With r2SCAN, we obtain for BaBi2KO6 (I-42m) a magnetic moment of 0.00 μB per atom.
When FeVO4 (P-1) is measured, the volume is 12.85 Å³/atom (diffraction). With r²SCAN+U, we obtain for triclinic FeVO4 (P-1) a volume of 13.0 Å³ per atom.
With r²SCAN+rVV10, we obtain for AsHgO3 (P-31m) a bulk modulus of 107 GPa.
Calculations on the (010) CTeY3 surface (Cmcm) with r2SCAN yield a work function of 3.62 eV.
With r²SCAN+rVV10, we obtain for the (121) surface of La4Bi3Se (P2/c) a surface energy of 0.64 J/m².
With r2SCAN, we obtain for A-site-ordered perovskite Cu3Fe4NdO12 a density of 6.35 g/cm³, an energy above competing phases of -8 meV/atom and a states at Fermi level of 0.16 per eV per atom.
With AMSET without the carriers' screening of phonons (r²SCAN's bands fitted to HSE06's, with spin-orbit coupling), we obtain for Au4O4Si (P4_2/n) a share of polar phonons in the pure crystal's scattering of holes at 600 K of 73 %, a ratio of the best axis's peak power factor with holes at 600 K by AMSET to the worst axis's at that doping of 2.8, a peak power factor with holes at 600 K by AMSET along the best axis of 13.3 μW/(cm K²), a conductivity with 10¹⁹ holes per cm³ at 600 K by AMSET of 8 S/cm and a mobility with 10¹⁹ holes per cm³ at 600 K by AMSET of 5 cm²/(V s).
With r²SCAN+rVV10, we obtain for Hg2ZnTe2S (Cmc21) a formation energy of -0.34 eV per atom.
Calculations on the (210) CuHfSi surface (Pnma) with r2SCAN yield a work function of 4.33 eV.
With r2SCAN, we obtain for RbSn (I4_1/acd) (temperature: 600, carriers: holes, doping: 19) a ratio of the best axis's peak power factor with holes at 600 K by AMSET to the worst axis's at that doping of 1.1, a peak figure of merit with holes at 600 K for an assumed lattice of 0.07, a holes' deformation potential of 0.7 eV, an electronic permittivity, as AMSET was given it of 7.7, a static permittivity, as AMSET was given it of 11.9 and a polar phonon's effective energy of 10 meV.
With r2SCAN, we obtain for the (010) NPbTi3 surface (Cmcm) a work function of 4.44 eV.
With r2SCAN, we obtain for the (110) surface of TmCoGe2 (Cmcm) (no spin) a surface energy of 1.25 J/m².
Calculations on L21 CuRh2Sn with r2SCAN yield a formation energy of -0.37 eV per atom.
Calculations on Zr5O2N (C2/c) with r2SCAN yield a plasma energy in r2SCAN of 1.92 eV, a resistivity at 300 K of a square wire 8 nm wide in r2SCAN of 119.1 μΩ cm, a phonon-limited resistivity at 77 K by Ziman's formula of 14.37 μΩ cm, a Drude lifetime of the electrons at 300 K in r2SCAN of 9.7 fs, a rise of the phonon-limited resistivity with temperature at 300 K in r2SCAN of 0.403 % per K and a ratio of the highest to the lowest resistivity by direction in r2SCAN of 2.62.
Calculations on ZrGeTe3 (Pnma) with HSE06 yield a calculated band gap of 0.41 eV.
With r2SCAN, we obtain for IrWO6 (P21/c) a largest atomic moment of 0.62 μB, a magnetisation of 0.00 T, a size of the spin polarisation at Fermi level of 0.00 % and a lead of parallel spins over the best other order of -84 meV per magnetic atom.
Calculations on AgTe2 (Pa-3) with Boltzmann equation in r²SCAN+rVV10 yield a share of the lattice thermal conductivity that is tunnelling between modes at 300 K by the Boltzmann equation in r2SCAN of 15.79 % and a mean width of the phonons, as a share of their frequency, at 300 K by the Boltzmann equation in r2SCAN of 5.77 %.
Calculations on Hf3LaN4 (P6_3/mmc) with r²SCAN, Reuss's bound at 300 K yield a Reuss bulk modulus at 300 K by r2SCAN of 207.2 GPa.
With r²SCAN+rVV10, we obtain for the (101) Al2SiZn surface (P4/mmm) a surface energy of 0.84 J/m².
With r²SCAN+rVV10, we obtain for Rb2BaO2 (P21/c) a formation energy of -1.77 eV per atom.
Calculations on Tl2TiO3 (Pnma) with Boltzmann equation in r²SCAN yield a share of the lattice thermal conductivity that is tunnelling between modes at 300 K by the Boltzmann equation in r2SCAN of 24.00 %, a ratio of the best direction's lattice thermal conductivity to the worst's at 300 K by the Boltzmann equation in r2SCAN of 1.83, a lattice thermal conductivity in its worst direction at 300 K by the Boltzmann equation in r2SCAN of 0.82 W/(m K), a mean width of the phonons, as a share of their frequency, at 300 K by the Boltzmann equation in r2SCAN of 6.10 % and a mean lattice thermal conductivity in r2SCAN at 300 K of 1.04 W/(m K).
Calculations on MgN3Zr2 (Immm) with r2SCAN yield a bulk modulus of 225 GPa.
Calculations on Y4AuTe3 (Cmmm) with Boltzmann equation in r²SCAN+rVV10 yield a share of the lattice thermal conductivity that is tunnelling between modes at 300 K by the Boltzmann equation in r2SCAN of 3.34 % and a mean width of the phonons, as a share of their frequency, at 300 K by the Boltzmann equation in r2SCAN of 0.87 %.
With r²SCAN+rVV10, we obtain for the (110) AsCs2HgI6 surface (Fm-3m) a surface energy of 0.19 J/m².
Calculations on the (10-10) Au4SrZn6 surface (P-6m2) with r2SCAN yield a surface energy of 0.88 J/m².
With r2SCAN, we obtain for PV3 (P4_2/n) a calculated band gap of 0.00 eV.
Calculations on CoLa6Sn2 (Amm2) with r2SCAN yield a bulk modulus of 45 GPa.
Calculations on InS4Sc8 (I4/m) with r2SCAN yield a phonon-limited resistivity at 300 K along the best direction in r2SCAN of 30.56 μΩ cm, a ratio of the highest to the lowest resistivity by direction in r2SCAN of 2.85, a phonon-limited resistivity at 77 K by Ziman's formula in r2SCAN of 7.96 μΩ cm, a rise of the phonon-limited resistivity with temperature at 300 K in r2SCAN of 0.371 % per K, a Drude lifetime of the electrons at 300 K in r2SCAN of 22.8 fs and a plasma energy in r2SCAN of 2.00 eV.
Calculations on K3O8V3 (P-3m1) with r²SCAN+U, with HSE06's ε∞ yield a highest vibration at Γ, with the longitudinal shift of 1011 cm⁻¹ and a static birefringence of 0.729.
Calculations on CaCu2Ga2 (I4/mmm) with r2SCAN yield a formation energy of -0.33 eV per atom.
With anisotropic Eliashberg theory in PBEsol, with spin-orbit coupling, we obtain for InNTi2 MAX phase a superconducting temperature by anisotropic Eliashberg theory, with spin-orbit coupling of 1.2 K.
With Eliashberg theory (on r²SCAN's linear response, with PBEsol's spin-orbit correction), we obtain for Al2Cu2NbTa (Amm2) a Sommerfeld coefficient γ in r2SCAN, with any correction for spin-orbit coupling of 8.43 mJ/(mol K²), a superconducting temperature by anisotropic Eliashberg theory in r2SCAN, with any correction for spin-orbit coupling of 0.0 K, an electron-phonon coupling λ in r2SCAN, with any correction for spin-orbit coupling of 0.27, a superconducting temperature by isotropic Eliashberg theory in r2SCAN, with any correction for spin-orbit coupling of 0.0 K, a product of λ and the phonons' mean square energy of 138.9 meV² and a logarithmic mean energy of the phonons that couple in r2SCAN, with any correction for spin-orbit coupling of 19.4 meV.